First-principles data

| Compound | Symmetry | System | Method | Remark | Result | measured |
|---|---|---|---|---|---|---|
| MgSb$_2$Te$_4$ | R-3m | - | HSE06 hybrid DFT | - | p-type Fermi surface complexity factor calculated with the HSE06 hybrid functional 0.8; m$_h$* in the lightest direction (HSE06) 0.33 m0; maximum effective mass of holes over all directions with the HSE06 hybrid functional 0.39 m0; minimum vertical separation between the two highest valence bands near the VBM (HSE06) 0.80 eV; assured hole Fermi surface complexity factor (HSE06) 0.8; assured hole DOS mass m$_{dh}$ calculated with the HSE06 hybrid functional 0.29 m0 | - |
| nitratine (NaNO3) | R-3c | - | r2SCAN+rVV10 | - | net spin moment 0.00 Bohr magnetons per atom | - |
| alpha-Ti | P63/mmc | (11-20) surface | r2SCAN meta-GGA | on (11−20) | DFT-r2SCAN reaction barrier for H$_2$O dissociation from the adsorbed molecular precursor 0.30 eV; energy of the H$_2$O dissociation transition state with the r2SCAN functional -0.668 eV; energy of dissociatively adsorbed H$_2$O with adjacent fragments, using the r²SCAN functional -2.48 eV | - |
| Cu2S | P43212 | - | HSE06 hybrid DFT | - | calculated smallest valence-to-conduction band separation at the same k-point 1.95 eV | Cu2S (γ (chalcocite), P21/c): smallest direct gap 1.83 eV (film, 300 K, transmission and reflection) |
| Sc$_6$Ga$_2$O | P-3m1 | (20-21) slab | r2SCAN meta-GGA | - | ΔE$_{ads}$ of undissociated H$_2$ at the r²SCAN level -0.21 eV | - |
| Cr3Al | P4/mmm | - | r2SCAN meta-GGA | - | shear modulus G 118 GPa; modulus of elasticity in tension 267 GPa | - |
| La2Ni4GeSb3 | P-4m2 | (112) surface, no spin | r2SCAN meta-GGA | - | surface energy σ 1.01 J/m2 | - |
| ordered Ga$_{0.25}$Al$_{0.75}$N | Pm | substitutional palladium on the gallium site | r2SCAN, against HSE06's band edges | - | donor depth below E$_c$ 3.61 eV; acceptor CTL w.r.t. VBM 2.66 eV; min(E$_T$ − E$_V$, E$_C$ − E$_T$) for the deepest defect level 2.27 eV | - |
| Ir$_3$Ge | I4/mcm | (101) slab | r2SCAN meta-GGA | on (101), next to Ir | DFT-r2SCAN reaction barrier for H$_2$O dissociation from the adsorbed molecular precursor 0.79 eV; dissociative adsorption barrier of gas-phase H$_2$O (r2SCAN) 0.24 eV; energy of dissociatively adsorbed H$_2$O with adjacent fragments, using the r²SCAN functional -0.43 eV; energy of the H$_2$O dissociation transition state with the r2SCAN functional 0.242 eV | - |
| Ba$_3$Al$_2$Si$_2$ | Immm | (001) slab | RPBE | - | DFT-RPBE adsorption energy E$_{ads}$ of N -0.31 eV | - |
| MnNb$_2$Te$_6$ | C2/m | - | r2SCAN+rVV10 | - | energy of exfoliation 24.9 meV/Å^2 | - |
| half-Heusler ScPtSb | - | - | r2SCAN, without spin-orbit coupling, averaged at 300 K, over all directions | - | average effective mass of holes 0.35 m0 | - |
| Pt2Au3 | R-3m | - | r2SCAN meta-GGA | - | incompressibility 199 GPa | - |
| indium germanate | Fd-3m | - | r2SCAN+rVV10 | - | density 7.03 g/cm3; signed distance to the hull of all other phases (positive above) -14 meV/atom; cohesive energy of the solid 4.92 eV atom⁻¹ | - |
| Hf$_3$Co$_8$Cu | R3m | (01-15) slab | r2SCAN meta-GGA | - | surface energy σ 2.53 J/m2 | - |
| brunogeierite (iron orthogermanate) | - | - | r2SCAN+U, at 300 K with vibrations | - | mean atomic volume at T = 300 K including lattice vibrations from r2SCAN with a Hubbard U correction 10.83 Å³/atom | volume 10.63 Å³/atom (diffraction) |
| HfTa$_2$Te$_6$ | P-31m | - | vdW-DF-cx | - | density 9.01 g/cm3; signed distance to the hull of all other phases (positive above) 50 meV/atom; N(E$_F$) 0.57 per eV per atom | - |
| ZrNbNi$_6$ | P-6m2 | species: N2 | r2SCAN meta-GGA | - | energy released on N$_2$ uptake 4.43 eV per molecule; first-step N$_2$ uptake by mass 1.0 % | - |
| wurtzite beryllium selenide | P6$_3$mc | - | r2SCAN+rVV10 | - | E$_{form}$ -0.94 eV atom⁻¹ | - |
| Sc$_2$NH | P3m1 | (0001) slab | r2SCAN meta-GGA | - | surface energy σ 0.90 J/m2 | - |
| Ca$_3$Fe$_4$V$_6$O$_{24}$ | P-1 | - | r2SCAN meta-GGA | - | density 3.48 g/cm3; signed distance to the hull of all other phases (positive above) 19 meV/atom; cohesive energy of the solid 5.77 eV atom⁻¹ | - |
| In$_3$Se$_4$ | R-3m | - | r2SCAN+rVV10 | - | shear modulus G 20 GPa; modulus of elasticity in tension 51 GPa | - |
| UIr$_3$ | Pm-3m | - | r2SCAN meta-GGA | - | density 20.68 g/cm3; signed distance to the hull of all other phases (positive above) -110 meV/atom; cohesive energy of the solid 7.38 eV atom⁻¹; N(E$_F$) 0.97 per eV per atom | - |
| YNiGa | Pnma | - | r2SCAN meta-GGA | - | net spin moment 0.00 Bohr magnetons per atom | - |
| Sc$_2$TcSi$_2$ | P4/mbm | - | r2SCAN meta-GGA | - | shear modulus G 91 GPa; modulus of elasticity in tension 224 GPa | - |
| Y15Ag16ScSe32 | P1 | - | HSE06 hybrid DFT | - | calculated E$_g$ 2.06 eV | - |
| V$_5$Ga$_2$C$_3$ | R-3m | - | r2SCAN meta-GGA | - | volume 11.2 Å³/atom | - |
| Ti$_3$TaN$_2$ | P2$_1$/m | - | r2SCAN meta-GGA | - | volume 12.5 Å³/atom | - |
| strontium indium sulfide | Imma | - | r2SCAN meta-GGA | - | optical dielectric constant calculated with r2SCAN 6.51 | - |
| CaZrSb | I4/mmm | - | derived from r2SCAN, and from the RPA on the lowest face (on RPBE's orbitals, with r2SCAN's relaxation) | - | Gb/γ$_s$ with b the interatomic spacing and γ$_s$ from the RPA 18.1 | - |
| Heusler ScPd$_2$Sn | Fm-3m | - | r2SCAN meta-GGA | - | E$_{form}$ -0.89 eV atom⁻¹ | - |
| chalcopyrite magnesium silicon arsenide | - | - | r2SCAN meta-GGA | - | optical dielectric constant calculated with r2SCAN 8.69 | - |